How well do first-principles methods describe K2Ga3 (I4/mmm)?

### Lattice constant c
| source | value | notes |
|---|---|---|
| r2SCAN | 14.68 Å | calculated |
| LDA | 14.16 Å | calculated |
| experiment | 14.815 Å | X-ray diffraction |

### Lattice constant a
| source | value | notes |
|---|---|---|
| LDA | 5.972 Å | calculated |
| r2SCAN | 6.1 Å | calculated |
| experiment | 6.138 Å | X-ray diffraction |